Simulation summary

| compound | symmetry | system | method | result | experiment |
|---|---|---|---|---|---|
| CaLi | Pm-3m | - | PET-MAD-S 1.6 (machine-learned potential) | average volume per atom 31.6 A^3/atom | - |
| LaCuSe2 | R-3m, rhombohedral | - | LDA | calculated bandgap 1.84 eV | - |
| TiAlCu2 | P4mm, tetragonal | at the lattice parameters of TiCoCu2 | LDA (VWN) | near-Fermi-level density of states (DOS, window half-width ≈ 0.2 eV) 0.537 states/eV per atom; average Fermi velocity 3.604 10⁵ m/s | - |
| K2NiF4-type K2MgF4 | - | - | optB88-vdW | enthalpy of formation -3.59 eV/atom | - |
| Ru2Pt | P-3m1, trigonal | - | CHGNet 0.3.0 (machine-learned potential) | average volume per atom 14.6 A^3/atom | - |
| Ruddlesden-Popper Sr2TiO4 | I4/mmm | -2% biaxial strain in the (001) plane | rigid-ion Morse (force field) | average volume per atom 13.5 A^3/atom | unstrained Sr2TiO4 (I4/mmm): volume = 13.58 Å³/atom (diffraction) |
| KTaO3 | Pm-3m | -3.6% biaxial strain in the (001) plane, other dimensions held | HSE06@PBE | calculated direct band gap 4.610 eV | unstrained KTaO3 (Pm-3m): smallest direct gap = 4.35 eV (single crystal, spectroscopic ellipsometry) |
| NbMoN2 | Imm2 | - | r2SCAN | near-Fermi-level density of states (DOS, window half-width ≈ 0.2 eV) 0.359 states/eV per atom; average Fermi velocity 4.894 10⁵ m/s; Voigt–Reuss–Hill shear modulus 211.9 GPa; modulus of elasticity (Hill average) 528.8 GPa; free-carrier plasma energy averaged over all directions 4.838 eV; direction-averaged ρλ 10.99 10⁻¹⁶ Ω m² | - |
| fcc Sr | - | - | r2SCAN | lattice parameter a 6.102 angstrom; density 2.561 g/cm3; mean nearest-neighbor separation 4.315 angstrom; average distance between Sr and its 12 nearest neighbours 4.315 angstrom | a = 6.05 Å (fcc), density = 2.6 g/cm³ (α, fcc, 293 K) |
| hcp K | P63/mmc | - | LDA | near-Fermi-level density of states (DOS, window half-width ≈ 0.2 eV) 0.710 states/eV per atom; average Fermi velocity 7.836 10⁵ m/s; energy relative to bcc 2.16 meV per atom | - |
| AlSb | - | [001] axis strained uniaxially by +3% | PET-OMat-S (machine-learned potential) | ΔE vs. the undeformed cell 4.578 meV per atom; uniaxial stress σ (positive in tension) 1.633 GPa | - |
| CrB-type CaSi | Cmcm | +0.8% biaxial strain in the (001) plane | PBEsol | near-Fermi-level density of states (DOS, window half-width ≈ 0.2 eV) 0.469 states/eV per atom; average Fermi velocity 3.736 10⁵ m/s; free-carrier plasma energy averaged over all directions 3.018 eV; direction-averaged ρλ 24.46 10⁻¹⁶ Ω m²; ΔE vs. the undeformed cell 1.076 meV per atom; mean in-plane stress σ∥ (positive = tensile) 0.928 GPa | - |